DFT results

1. Hf3Te2Se [R32]: optPBE-vdW elastic constant C<sub>44</sub> 99.87 GPa, ν<sub>VRH</sub> 0.263, longitudinal wave velocity of the polycrystalline aggregate 4.161 km s⁻¹, speed of sound (shear waves, polycrystal) 2.360 km s⁻¹, Debye temperature from elastic wave velocities 276.4 K
2. V3Fe4 [I4/mmm], +2% biaxial strain in the (001) plane: r²SCAN (remark: doubtful) total magnetic moment per atom 0.90 μB/atom
3. CaSe (calcium selenide) [P6<sub>3</sub>/mmc]: GGA-PBEsol theoretical density 3.844 g cm⁻³, mean NN distance 2.958 Å, a-axis lattice constant 4.045 Å, lattice parameter c 7.260 Å, average Ca-site bond length (6 nearest neighbors) 2.958 Å; vs experiment: CaSe (Fm-3m): density = 3.8 g/cm³
4. Sr2Zn3Ga4Pb [P-4m2], +0.8% uniaxial strain along [110]: r²SCAN mean transverse strain ε<sub>trans</sub> -0.175 %
5. C<sub>6</sub>H<sub>14</sub>N<sub>4</sub>O<sub>4</sub>S<sub>2</sub> [P-1], P = 0.5 GPa: GW (G₀W₀@HSE06) calculated direct band gap 6.014 eV
6. delafossite ScCuO2 [R-3m], +1.5% biaxial strain in the (0001) plane: TPSS calculated energy gap 2.34 eV; vs experiment: unstrained ScCuO2 (3-layer polytype, R-3m): optical gap = 3.88 eV (powder, UV-vis absorption spectra)
7. Na<sub>2</sub>AuCoO<sub>4</sub> (sodium gold cobalt oxide) [Pm], P = 8 GPa: HSE largest local spin magnetic moment μ<sub>spin</sub> 1.757 μB
8. MgPb3Se2Te2 [R3m]: HSE calculated energy gap 0.94 eV
9. MnCoF<sub>6</sub> (manganese cobalt fluoride) [R-3]: HSE (remark: not the ground state) largest local spin magnetic moment μ<sub>spin</sub> 2.728 μB
10. Pd<sub>5</sub>InSb (palladium indium antimonide) [P4/mmm]: BEEF-vdW density of states within about 0.2 eV of the Fermi energy 0.222 states/eV per atom
11. ErFeC2 [Amm2]: PBEsol+SOC density of states within about 0.2 eV of the Fermi energy 1.933 states/eV per atom, largest local spin magnetic moment μ<sub>spin</sub> 2.438 μB, largest orbital moment magnitude on any atom 3.711 μB
12. CoCu<sub>5</sub> intermetallic [P2/m]: MACE-MPA-0 (machine-learned potential) Hill-averaged shear modulus G<sub>H</sub> 55.65 GPa, Hill Young's modulus E<sub>H</sub> 147.3 GPa, ν<sub>VRH</sub> 0.323, longitudinal wave velocity of the polycrystalline aggregate 4.917 km s⁻¹, speed of sound (shear waves, polycrystal) 2.513 km s⁻¹, Debye temperature from elastic wave velocities 367.9 K
13. TaAs (tantalum arsenide) [Fm-3m]: optB88-vdW density of states within about 0.2 eV of the Fermi energy 0.823 states/eV per atom, average band velocity magnitude at E<sub>F</sub> 6.058 10⁵ m/s, Hill-averaged shear modulus G<sub>H</sub> 46.63 GPa, Hill Young's modulus E<sub>H</sub> 126.8 GPa, elastic constant C<sub>11</sub> 348.6 GPa, elastic constant C<sub>12</sub> 51.55 GPa
14. α-GeSe [Pnma], +1.5% uniaxial strain along [010], other dimensions held: GW (G₀W₀@r2SCAN) calculated direct band gap 1.517 eV; vs experiment: unstrained GeSe (Pnma): smallest direct gap = 1.15 eV (single crystal, room-temperature absorption)
15. Sc<sub>2</sub>TiInO<sub>6</sub> (scandium titanium indium oxide) [R3]: r²SCAN enthalpy of formation -3.14 eV per atom
16. K<sub>2</sub>MnCl<sub>4</sub>Br<sub>2</sub> [I4/mmm], uniaxial [001] strain of +2.4%, laterally clamped: r²SCAN total magnetic moment per atom 0.33 μB/atom